Q: What does DFT (PBEsol) give for ordered CuIn<sub>0.5</sub>Ga<sub>0.5</sub>O<sub>2</sub> (space group P-3m1)?
A: The volume is 12.3 Å³/atom.

Q: What does CHGNet 0.3.0 (machine-learned potential) give for vacancy-ordered double perovskite Cs2SnCl6 (space group Fm-3m) (-2% biaxial strain in the (001) plane)?
A: The volume is 34.4 Å³/atom.
As measured, unstrained Cs2SnCl6 (Fm-3m) has a volume of 30.97 Å³/atom (diffraction).

Q: What does DFT (PBE) give for KPdIn (space group F-43m) (at 1.5 GPa)?
A: The volume is 27.7 Å³/atom.

Task: estimate the DFT (PBE) result for Sc4CoP (space group P4/mcc).
Answer: volume 19.0 Å³/atom

Q: What does BLYP give for AlN?
A: The volume is 11.0 Å³/atom.
As measured, it has a volume of 10.43 Å³/atom (diffraction).

Task: estimate the MACE-MPA-0 (machine-learned potential) result for ordered Hf<sub>0.5</sub>Zr<sub>0.25</sub>Ti<sub>0.25</sub>O<sub>2</sub> (space group Pm) ((001) in-plane biaxial strain of +3%).
Answer: volume 11.8 Å³/atom

Q: What does PET-MAD-S 1.6 (machine-learned potential) give for beta-SiC (at 5 gigapascals)?
A: The volume is 10.1 Å³/atom.
In the lab, SiC (F-43m) at ambient pressure shows a volume of 10.35 Å³/atom (diffraction).

Task: estimate the DFT (PBE) result for α-BiF<sub>3</sub>.
Answer: volume 12.1 Å³/atom
Measurements on it find a volume of 12.10 Å³/atom (295 K, diffraction).

Task: estimate the rev-vdW-DF2 result for W<sub>2</sub>O<sub>5</sub> (space group Cmmm) ((001) in-plane biaxial strain of -0.5%).
Answer: volume 12.9 Å³/atom

Task: estimate the MS2 result for Zr3Cu (space group Pm-3m).
Answer: volume 19.6 Å³/atom

Task: estimate the DFT (PBE) result for ScTaB<sub>4</sub> (space group Pmmm) ((001) in-plane biaxial strain of -1.5%).
Answer: volume 9.2 Å³/atom

Task: estimate the DFT-LDA result for In<sub>8</sub>N<sub>5</sub>As<sub>3</sub> (space group Pm).
Answer: volume 19.1 Å³/atom

Q: What does PET-OMat-S+D3(BJ) (machine-learned potential) give for half-Heusler TiNiSn?
A: The volume is 16.9 Å³/atom.
Experimentally, it has a volume of 17.44 Å³/atom (diffraction).

Q: What does DFT (PBEsol) give for ordered In<sub>0.2</sub>Al<sub>0.8</sub>P<sub>0.4</sub>As<sub>0.6</sub> (space group R3m) (-1% uniaxial deformation along [0001])?
A: The volume is 22.7 Å³/atom.

Task: estimate the revPBE result for Sr<sub>2</sub>TiGeO<sub>6</sub> (space group Fm-3m).
Answer: volume 12.1 Å³/atom

Q: What does MACE-MPA-0 (machine-learned potential) give for Li<sub>3</sub>Al<sub>2</sub> (space group R-3m) ((11-20) in-plane biaxial strain of +1.2%)?
A: The volume is 16.2 Å³/atom.

Q: What does r2SCAN meta-GGA give for ordered TiSi<sub>0.5</sub>Ge<sub>0.5</sub> (space group C2/m) ((001) in-plane biaxial strain of +1%)?
A: The volume is 15.5 Å³/atom.

Q: What does DFT (PBE) give for ordered Sn<sub>0.2</sub>Ge<sub>0.8</sub>Te (space group I4/mmm) (at 6 gigapascals)?
A: The volume is 25.6 Å³/atom.

Task: estimate the DFT (PBE) result for TaInSe2 (space group P-6m2).
Answer: volume 24.5 Å³/atom

Task: estimate the DFT-LDA result for Ga<sub>3</sub>As<sub>2</sub>Bi (space group I-4m2).
Answer: volume 24.8 Å³/atom

Q: What does GFN1-xTB (tight binding) give for ordered Sn<sub>0.5</sub>Si<sub>2.5</sub>Ge<sub>2</sub>C (space group Cm)?
A: The volume is 19.0 Å³/atom.

Q: What does DFT (PBE) give for ordered V<sub>3</sub>Ge<sub>0.5</sub>Si<sub>0.5</sub> (space group Pm-3) (-2.4% uniaxial deformation along [001])?
A: The volume is 13.1 Å³/atom.

Q: What does DFT (PBE) give for ordered PtNiGe<sub>0.5</sub>Si<sub>0.5</sub> (space group P-6m2)?
A: The volume is 13.3 Å³/atom.

Q: What does SevenNet-0 (machine-learned potential) give for KSrFe4As4 (space group C2/m) (+0.5% uniaxial strain along [001])?
A: The volume is 19.1 Å³/atom.